DFT results

rev-vdW-DF2 predicts that 4H-tin disulfide (space group P6₃mc, No. 186) (+2.25% shear strain between [1-100] and [0001]) has an energy relative to the unstrained structure of 0.368 meV atom⁻¹ and a τ_shear of 0.226 GPa.
DFT-PBEsol predicts that rhombohedral Rb₂AuCl (space group R-3m, No. 166) has a ΔH_f of -1.01 eV/atom.
mBEEF gives BaIn2H2 (space group P-3m1) a volume of 21.9 Å^3/atom.
hybrid DFT (HSE06) gives cubic ScPtPdIn (space group F-43m, No. 216) a near-Fermi-level density of states (DOS, window half-width ≈ 0.2 eV) of 0.376 states/eV per atom and a ⟨v_F⟩ of 8.488 10⁵ m/s.
DFT (LDA) predicts that cubic MgScCu₄ (space group F-43m, No. 216) has a volume of 13.7 Å^3/atom.
vdW-DF3-opt1 gives cubic AgZnGe (space group F-43m, No. 216) a volume of 18.7 Å^3/atom.
OFR2 predicts that PdPtSb2 (space group P-3m1) has a near-Fermi-level density of states (DOS, window half-width ≈ 0.4 eV) of 0.487 states/eV per atom.
PET-OMat-S (machine-learned potential) predicts that orthorhombic Ru₂CuAl₃ (space group Amm2, No. 38) (remark: doubtful: it relaxed to a cell whose proportions differ from the given one's by over 8%) has a volume of 13.8 Å^3/atom.
revTPSS gives tetragonal WRuNi₂ (space group I-4m2, No. 119) (remark: doubtful: it includes the strain energy of another functional's geometry) a ΔH_f of -0.04 eV/atom.
optB88-vdW+U predicts that tetragonal SrCaMnSeO₆ (space group I-4, No. 82) (remark: not the ground state) has a net spin moment of 0.30 μB/atom.
hybrid DFT (HSE06) gives tetragonal ZrTaNb (space group I4mm, No. 107) a K_0 of 136 GPa.
r2SCAN+D3(BJ) gives monoclinic niobium diselenide (space group C2/m, No. 12) a density of 6.366 g/cm³, an average nearest-neighbor distance ⟨d_NN⟩ of 2.598 angstrom, an a-axis length of 6.032 angstrom, a unit cell dimension b of 3.481 angstrom, a c-axis lattice parameter of 6.231 angstrom and a β angle of the conventional unit cell of 90.12 deg. Experimentally, NbSe2 (2H, P63/mmc) has a density of 6.3 g/cm³.
DFT (r2SCAN) gives triclinic Ag₂InGaTeSe₃ (space group P1, No. 1) a m_h* (harmonic average over directions) of 0.206 m_e, a maximum phonon frequency at Γ (simulation cell) of 230.9 cm-1 and an enthalpy of mixing ΔH_mix from the C2 end members Ag₂In₂TeSe₃ and Ag₂Ga₂TeSe₃ of 0.876 meV atom⁻¹.
DFT (r2SCAN) gives Ni3ZnC (space group Pm-3m) (+0.8% biaxial strain in the (001) plane) (remark: without LO-TO splitting) a top zone-centre optical mode of 625 cm-1.
SG4 predicts that Hf3NbC2N2 (space group P-6m2) has a volume of 11.5 Å^3/atom.
DFT (LDA) predicts that PNO (space group Cc) has a volume of 11.8 Å^3/atom.
PBE0 gives monoclinic Na₄AuIBrCl (space group P2/m, No. 10) a calculated bandgap energy of 3.52 eV.
hybrid DFT (HSE06) predicts that rhombohedral PtCoO₂ (space group R-3m, No. 166) (+1.5% shear strain between [1-100] and [11-20]) has a calculated bandgap energy of 0.00 eV. As measured, unstrained PtCoO2 (delafossite 3R, R-3m) has a band gap of 0 eV (metallic, no gap).
MVS predicts that trigonal SnPt₂S₄Se₂ (space group P3m1, No. 156) has a conduction-band effective mass of 0.51 m_e.
rSCAN gives rhombohedral LiAgTa₂O₆ (space group R3, No. 146) a volume of 11.5 Å^3/atom.
PET-OMat-S (machine-learned potential) predicts that RbLaIn2Cl6 (space group R3) (+1.6% biaxial strain in the (10-10) plane) has a volume of 38.4 Å^3/atom.
SevenNet-0 (machine-learned potential) predicts that hexagonal Y₂Ni₂Te (space group P-6m2, No. 187) (-2% biaxial strain in the (0001) plane) has a volume of 21.9 Å^3/atom.
DFT-PBEsol predicts that monoclinic Sn₅Se₃Te₂ (space group C2/m, No. 12) has a volume of 28.1 Å^3/atom.
DFT (r2SCAN) predicts that ScAuAg2 (space group P4mm) has a basal-plane ρλ of 16.19 10⁻¹⁶ Ω m² and a (ρλ)_c of 9.369 10⁻¹⁶ Ω m².